Calculated properties

## Ag7ZrF15 (space group Cm), gap: HSE06, wavelength: 808, thickness: 500
r²SCAN with independent particles and HSE06's gap results
polarization-dependent absorption edge shift: 0.04 eV
optical absorption coefficient α at 808 nm: 38.70 per μm
theoretical maximum solar cell efficiency for a film 500 nm thick: 30.4 %
high-frequency dielectric constant ε∞ in the independent-particle approximation: 6.44

## KLiSi2O5 (space group P21)
r2SCAN results
volume: 13.3 Å^3/atom
experiment: volume = 12.99 Å³/atom (150 K, diffraction)